Calculated properties

r²SCAN+rVV10 gives layered hexagonal AlN a net magnetization of 0.00 μB/atom.
DFT-r2SCAN predicts that intermetallic Li₂PdPt (space group #160) has an energy width of the hyperbolic regime of 1.36 eV, a C* value in CIELAB colour space of 2, a L* value of 80, a red–green coordinate a* of 1, a CIE b* of 2 and a lowest plasma energy E_p over electric-field directions of 3.21 eV.
Boltzmann transport with scattering in proportion to the density of states (r²SCAN's bands fitted to HSE06's, with spin-orbit coupling) gives Li4SrP2 (space group R-3m) (temperature: 600, bands: hse06, doping: 20) a thermoelectric power for 10²⁰ electrons/cm³ at 600 K assuming a relaxation time inversely proportional to the density of states of -170 μV/K and a Seebeck coefficient α at 600 K for 10²⁰ cm⁻³ hole doping with relaxation time τ ∝ 1/DOS of 163 μV/K.
r²SCAN+rVV10 predicts that the sodium copper sulfide NaCuS (space group #62) has a ΔE_f of -0.77 eV atom⁻¹.
r²SCAN, from the Fermi surface gives the manganese silver phosphide MnAg₂P₂ (space group #164) a mean plasma energy ħω_p of 4.90 eV.
DFT-HSE06 predicts that TeO₂ (space group #43) has a cell volume per atom of 16.4 Å^3/atom. Experimentally, TeO2 (P41212) has a volume of 14.66 Å³/atom (diffraction).
r²SCAN+rVV10 with independent particles and HSE06's gap, at long wavelengths gives Hf(CN₂)₂ (space group #15) (gap: HSE06, wavelength: 589, thickness: 500) a static refractive index in the independent-particle approximation of 2.05 and a static birefringence Δn (IPA) of 0.806.
DFT-r2SCAN gives the strontium zinc silicide Sr₂Zn₅Si₃ (space group #99) a highest zone-centre vibrational wavenumber excluding the longitudinal-optical (LO) shift of 365 cm-1, a frequency of the lowest-lying optical mode of 68 cm-1 and a vibrational frequency of strontium moving in phase with its own copies of 121 cm-1.
rev-vdW-DF2 gives Cd₂P₂Se₆ (space group #162) a net magnetization of 0.00 μB/atom.
DFT-HSE06 gives chalcopyrite-type BeSiP₂ a theoretical band-gap energy of 1.87 eV.
DFT-HSE06 predicts that Li4TiGeO6 (space group C2/m) has a theoretical band-gap energy of 4.91 eV.
DFT-r2SCAN predicts that Ba₃Ge₂S (space group #65) has a theoretical band-gap energy of 0.00 eV.
HSE06+D3 gives the sodium cadmium phosphide NaCdP (space group #62) a ΔE_f of -0.44 eV atom⁻¹.
DFT-PBEsol gives L12 YAl₃ an ω_log of 24.0 meV and a λ × mean-squared phonon energy of 179 meV².
r²SCAN, averaged at 300 K gives the calcium manganese zinc phosphide CaMnZnP₂ (space group #10) a mean hole effective mass m_h* of 0.90 m₀.
r²SCAN+rVV10 gives CsGeIBr₂ (space group #63) an effective hole mass m_h* along the direction of largest mass of 0.22 m₀, a VB1–VB2 splitting at the VBM of 1.18 eV, a minimum interband spacing to the next-higher band over near-edge electron states of 0.37 eV, a closest approach in energy of the top valence band to the next lower band around the VBM of 1.11 eV, an abs(E_c↑ − E_c↓) of 0.00 eV and an energy separation between the VBM and the opposite-spin valence band edge of 0.00 eV.